Computed values

compound; space group; system; measured; theory; remark; result
BeZn2Se2Te; P3m1; (11-20)-oriented surface, d_slab = 8.0 Å; -; CHGNet 0.3.0 (machine-learned potential); -; surface energy 0.25 J/m2
rock-salt ScS; Fm-3m; Sc-site Cu (Cu_{Sc}), 1-in-16 replacement; -; AM05; doubtful: it includes the strain energy of another functional's geometry; substitution energy 2.70 eV
V5CrPd2; P-4m2; -; -; DFT (PBEsol); -; energy of formation -0.10 eV/atom
Ti2In5; P4/mbm; -; -; r2SCAN meta-GGA; -; density of states within about 0.4 eV of the Fermi level 0.624 states/eV per atom
NbPd14Zn; P4/mmm; neutral Pd vacancy (site 3 of 5), 32-atom cell, from the pure elements; -; DFT (PBEsol); -; defect formation energy 1.75 eV
Hf2PtS3Se3; -; Se-site Bi (Bi_{Se}) (site 1 of 3) in a sheet, 1-in-9 replacement; -; HSE06 hybrid DFT; doubtful; work function 4.99 eV
Ti3ZnN; P63/mmc; -; -; DFT (PBEsol); -; bulk modulus 147 GPa
PtOF2; Pca21; 2D slab, thickness of 2 layers; -; r2SCAN meta-GGA; -; ionization energy 9.23 eV
Ca3CdO2S2; Pmm2; -; -; MVS; -; mean electron mass 0.34 m_e
LaGaSe2; Pmc21; -; -; MS0; -; mean electron mass 0.48 m_e
CsZnI3; C2/m; -; -; HSE06 hybrid DFT; -; calculated band gap 4.27 eV
Sc4SiPS2; I-4m2; -; -; r2SCAN meta-GGA; -; calculated band gap 0.00 eV
SiTe; R-3m; Si-site Ni (Ni_{Si}), 1-in-14 replacement; -; BEEF-vdW; -; substitution energy 0.10 eV
CsMg4P2As; P4/mmm; As-site Ge (Ge_{As}), 1-in-4 replacement; -; DFT (PBEsol); -; "net spin moment of the cell 0.971 μB; largest spin moment on one atom 0.143 μB"
Ca2MgS3; Immm; (100)-oriented surface, d_slab = 11.6 Å; -; WC; -; surface energy 1.07 J/m2
K5AuO2Te; P4/mmm; -; -; OFR2; -; energy of formation -1.12 eV/atom
zinc-blende InP; F-43m; Re substituting for In, 1 in 16; -; MS1; -; substitution energy 2.75 eV
1T-VTe2; P-3m1; Sb substituting for V, 1 in 9; -; r²SCAN+D3(BJ); -; "lattice constant a 3.804 Å; lattice constant c 6.318 Å; mean distance from the doped site to its 6 nearest neighbours 2.910 Å; change in volume per atom 2.994 %"
ordered PbS0.5Te0.5; P1; S-site P (P_{S}) (site 2 of 3), 1-in-6 replacement; -; DFT (PBEsol); -; substitution energy 1.59 eV
In2Ga3AsSb4; Imm2; (010) surface, 8.8 Å film; -; r2SCAN meta-GGA; -; "mean distance to the nearest neighbour 2.645 Å; distance between the film's outermost nuclei 7.366 Å; shortest distance between two atoms 2.538 Å"
Y4InSe3; I4/mmm; -; -; r2SCAN meta-GGA; -; energy of formation -1.70 eV/atom
Ba2PdAu6Si; R-3m; (10-10)-oriented surface, d_slab = 7.6 Å; -; HSE06 hybrid DFT; -; density of states within about 0.2 eV of the Fermi level 0.228 states/eV per atom
Bi2Te3; Cm; -; Bi2Te3 (R-3m): shear modulus = 18 GPa (polycrystal, 300 K, resonant ultrasound), Young's modulus = 32 GPa; SevenNet-0+D3(BJ) (machine-learned potential); -; "shear modulus (Hill average) 9.85 GPa; Young's modulus (Hill average) 27.07 GPa; elastic constant C11 49.72 GPa; elastic constant C12 29.25 GPa; elastic constant C13 27.87 GPa; elastic constant C33 52.35 GPa"
Ca2MgO3; P-3m1; (11-20)-oriented surface, d_slab = 6.5 Å; -; r²SCAN+D3(BJ); -; surface energy 1.81 J/m2
ordered ZrSb0.5P0.5; P63/mmc; Zr-site Sc (Sc_{Zr}), 1-in-16 replacement; -; r2SCAN meta-GGA; -; density of states within about 0.4 eV of the Fermi level 0.351 states/eV per atom
Y2ScZr3N6; C2/m; -; -; r²SCAN+D3(BJ); -; density of states within about 0.4 eV of the Fermi level 0.221 states/eV per atom
cubic Cu3N; -; Cu-site Ti (Ti_{Cu}), 1-in-24 replacement; -; r2SCAN meta-GGA; -; "lattice constant a 3.801 Å; mean distance from the doped site to its 2 nearest neighbours 1.966 Å; change in volume per atom 0.984 %"
MoIr2Al8; Immm; neutral Mo monovacancy (V_{Mo}), 44-atom host supercell; -; r2SCAN meta-GGA; -; density of states within about 0.4 eV of the Fermi level 0.210 states/eV per atom
CaMn4Ge6; I-42m; (001) surface, 4.4 Å film; -; r2SCAN meta-GGA; -; "density of states within about 0.2 eV of the Fermi level 0.691 states/eV per atom; spin polarisation near the Fermi level 1.90 %; largest spin moment on one atom 4.002 μB"
Ir4Ni5; I4/mmm; (110)-oriented surface, d_slab = 16.5 Å; -; HSE06 hybrid DFT; -; work function 5.22 eV
Ge2Sb2SeTe4; Cm; (010)-oriented surface, d_slab = 11.8 Å; -; DFT (PBEsol); -; ionization energy 4.56 eV
Ti8Ge4AlSnPb2; C2/m; -; -; HSE12; doubtful: it relaxed to a cell whose proportions differ from the given one's by over 8%; calculated band gap 0.00 eV